the RPA on formation and cohesion (on PBEsol's orbitals) predicts that BiInS₃ (space group Pnma) has a formation energy by the RPA of -0.57 eV per atom and a cohesive energy by the RPA of 3.15 eV per atom.
r²SCAN predicts that Li2Mg4GeAs2 (space group P-3m1) has a computed band gap of 0.78 eV.
r2SCAN+D3 predicts that La₂CuI₂ (space group R3̄m) has a magnetic moment of 0.20 μB per atom.
GW (G0W0 from r2SCAN) predicts that orthorhombic lanthanum tantalate (start: r²SCAN) has a computed band gap of 5.36 eV.
r2SCAN+U predicts that K₄CoMo₄O₁₅ (space group P3̄) has a magnetic moment of 0.00 μB per atom.
HSE06 predicts that lanthanum gallate (space group I4/mcm) has a computed band gap of 4.87 eV. As measured, LaGaO3 (Pnma) has a band gap of 4.4 eV.
r²SCAN gives TiPtGa (space group P6₃/mmc) (without spin polarization) a formation energy of -0.88 eV per atom.
r²SCAN gives LiYMo2O8 (space group P-1) a formation energy of -2.60 eV per atom.
r²SCAN gives Ba₄Cu₃FeO₈ (space group P4₂/mmc) a largest atomic moment of 3.71 μB, a magnetisation of 0.00 T and a lead of parallel spins over the best other order of -179 meV per magnetic atom.
r²SCAN predicts that Lu₃Re₅Si (space group C2/m) has a magnetic moment of 0.00 μB per atom.
r2SCAN+rVV10 gives Ba2PdI4 (space group P4/mmm) a computed band gap of 0.00 eV.
PBE gives NaCl-type hafnium carbide a volume of 12.6 Å³ per atom.
r2SCAN+U gives SrMgCo₂O₆ (space group C2/c) a formation energy of -1.79 eV per atom.
r²SCAN gives K₂IrClF₅ (space group Cmcm) a volume of 18.4 Å³ per atom.
HSE06 gives RbTlAu₂I₄ (space group I422) a computed least direct gap of 3.57 eV.
r2SCAN+U gives Bi₂CoHfO₆ (space group P2₁/c) a density of 9.60 g/cm³ and an energy above competing phases of 57 meV/atom.
r²SCAN predicts that Sr₂Sb₂O₃Se₂ (space group C2) has a volume of 22.2 Å³ per atom.
r2SCAN+rVV10 predicts that CsCr₂OS₂ (space group Pmma) has a magnetic moment of 0.00 μB per atom.
a learned potential, on a structure that the potential relaxed and DFT didn't predicts that NaBiB₂O₆ (space group C2/m) has a volume by a learned potential, on a structure that it relaxed and DFT didn't of 10.63 Å³ per atom, a formation energy by a learned potential, on a structure that it relaxed and DFT didn't of -1.791 eV per atom and an energy above rivals by a learned potential, on a structure that it relaxed and DFT didn't of 246 meV per atom.
r2SCAN+U+rVV10 predicts that paratellurite (tellurium dioxide) has a magnetic moment of 0.00 μB per atom.
HSE06 gives MgTiTeO₆ (space group P4₂nm) a computed least direct gap of 3.60 eV.
r²SCAN gives Nb₂C₃ (space group I4̄3d) a volume of 10.3 Å³ per atom.
PBE gives FeOCl·2H₂O (space group P2₁) a formation energy of -1.04 eV per atom.
HSE06 predicts that CsAlO2 (space group Fd-3m) has a computed least direct gap of 6.15 eV, a density of 4.75 g/cm³ and an energy above competing phases of -164 meV/atom.